Computed values

K (Im-3m) | GGA-PBEsol (remark: doubtful) | mean atomic volume 71 Å³ per atom [observed: volume 72.23 Å³/atom (78 K, diffraction)]
Al1 In1 N3 Sc1 (P3m1) | PET-OMat-S (machine-learned potential) | mean atomic volume 14 Å³ per atom